- VSn2S6 in P-3m1, [11-20] axis strained uniaxially by -3%: DFT (LDA) average DOS within approximately ±0.2 eV of the Fermi level 0.253 states/eV per atom, spin polarization near the Fermi level 85.75 %, largest atomic spin magnetic moment 1.330 μB
- CuGaS2 in P3m1, -4.5% biaxial strain in the (0001) plane, other dimensions held: DFT-PBE average DOS within approximately ±0.2 eV of the Fermi level 0.082 states/eV per atom, ⟨σ∥⟩ (tension positive) -8.760 GPa
- K2AuInI6 in P4/mmm, under an applied pressure of 6 GPa: DFT-PBE cell volume per atom 35 Å3/atom
- K2NiF4-type Sr2SnO4 in I4/mmm, (001) plane strained biaxially by -1%: GLLB-SC direction-averaged hole mass mh (harmonic mean) 1.855 m₀
- ScSr2TaO6 in Pmm2, +1.5% axial strain along [100] at fixed cross-section: DFT-PBE mean nearest-neighbour (NN) spacing 2.142 Å, minimum first-shell distance around Ta 1.957 Å
- ZrGeO4 in Cmmm: DFT-PBEsol mean nearest-neighbour (NN) spacing 1.942 Å, a-axis length 6.537 Å, unit-cell edge length b 6.679 Å, length of lattice vector c 3.060 Å, mean distance d_avg of the 6 nearest atoms from the Zr site 2.077 Å
- beta1-Ni3Si: CHGNet 0.3.0 (machine-learned potential) (remark: without LO-TO splitting) ω_max(Γ) 247 cm^-1
- Sn2Ge2SeTe3 in Cm, -1.5% uniaxial strain along [001]: DFT-PBE (remark: doubtful: the gap is so narrow that the bands may be inverted) direction-averaged hole mass mh (harmonic mean) 0.271 m₀
- HfVRe in Imma: PET-MAD-S 1.6 (machine-learned potential) cell volume per atom 17 Å3/atom
- MoB2 in P63/mmc: DFT-PBEsol average DOS within approximately ±0.4 eV of the Fermi level 0.280 states/eV per atom, VRH shear modulus G 232.6 GPa, Young's modulus (Voigt–Reuss–Hill average) 560.3 GPa, elastic stiffness coefficient c11 594.5 GPa, elastic stiffness coefficient c12 144.8 GPa, elastic stiffness coefficient c13 167.7 GPa; vs experiment: MoB2 (phase not stated): Young's modulus 569 GPa
- MgZnTe2 in P3m1: DFT-PBEsol lowest Γ-point phonon frequency excluding acoustic modes (imaginary reported as negative) 36.78 cm^-1
- GeSi2N4 in Pm, [001] axis strained uniaxially by -0.8%: HSE06@PBE calculated band gap Eg 5.3 eV
- ordered Ge0.0625Si0.9375 in Amm2: DFT-PBEsol cell volume per atom 20 Å3/atom
- ordered Sn0.5Si0.5O2 in P-3m1: DFT-PBE direction-averaged hole mass mh (harmonic mean) 2.156 m₀
- KNbO3 in Pm-3m: MACE-MPA-0 (machine-learned potential) total energy with respect to the P4mm structure 10.93 meV atom⁻¹
- Lu2Ni12P7 in P-6, (0001) plane strained biaxially by +3%: DFT-r2SCAN calculated band gap Eg 0.0 eV
- ordered W0.5Mo0.5S2, 2D sheet, +1.5% uniaxial strain along the shortest lattice vector: SCAN EA 4.4 eV
- AlB3P4 in P-43m: DFT-r2SCAN (remark: without LO-TO splitting) ω_max(Γ) 706 cm^-1
- HfZrGe2O8 in P422, (001)-plane biaxial strain: +2.4%, cell clamped out of plane: DFT-PBEsol (remark: doubtful) strain energy 17.99 meV atom⁻¹
- Sc3InGa2N6 in Cm, (001) plane strained biaxially by +0.75%: DFT-PBEsol distance from gallium to the furthest atom in its first coordination sphere 2.208 Å, strain perpendicular to the (001) plane -0.748 %
- AgInTe2 in I-42d: rev-vdW-DF2 calculated band gap Eg 0.0 eV; vs experiment: band gap 0.95 eV (photoconductivity)
- PbSnO3 in P4mm: DFT-PBE lowest Γ-point phonon frequency excluding acoustic modes (imaginary reported as negative) -62.99 cm^-1
- CoCu in R-3m: MACE-MPA-0 (machine-learned potential) E_f 0.1 eV/atom
- Al4P2AsSb in Cm: DFT-PBEsol VRH shear modulus G 38.96 GPa, Young's modulus (Voigt–Reuss–Hill average) 99.20 GPa, ν_VRH 0.273, estimated Vickers hardness (empirical correlation) 5.883 GPa, longitudinal wave speed cL in a polycrystal 6.141 km s⁻¹
- Pb2LaNbO6 in C2/m: MACE-MPA-0 (machine-learned potential) E_f -2.4 eV/atom
- tetragonal SnP, (001) plane strained biaxially by -3%: DFT-PBE a-axis length 3.752 Å, length of lattice vector c 6.227 Å, calculated density 5.672 g cm⁻³, mean nearest-neighbour (NN) spacing 2.627 Å, minimum first-shell distance around P 2.627 Å, distance from phosphorus to the furthest atom in its first coordination sphere 2.697 Å; vs experiment: SnP (GeP type, tetragonal, I4mm): a = 3.831, c = 5.963 Å (high-pressure phase quenched to ambient, powder X-ray diffraction), density 5.68 g/cm³ (high-pressure phase quenched to ambient, powder X-ray diffraction)
- CuInF4 in C2/m, (001) plane strained biaxially by -0.8%: DFT (LDA) calculated band gap Eg 0.0 eV
- TiCoIr in Imma: DFT-PBEsol average DOS within approximately ±0.2 eV of the Fermi level 1.330 states/eV per atom
- TiZr2S6, 2D sheet, uniaxial strain of -1.2% in the sheet plane, transverse to the shortest primitive vector: DFT-r2SCAN EA 5.6 eV
- Co3Au3Sn2 in R-3m: DFT-PBEsol E_f 0.1 eV/atom
- ordered Cd0.5Zn0.5Te in R3m: DFT-PBEsol calculated density 5.846 g cm⁻³, mean nearest-neighbour (NN) spacing 2.670 Å, a-axis length 4.420 Å, length of lattice vector c 21.80 Å, mean distance d_avg of the 4 nearest atoms from the Cd site 2.770 Å
- MoFe2Al in Fm-3m: DFT-PBE magnetic moment 0.2 Bohr magnetons per atom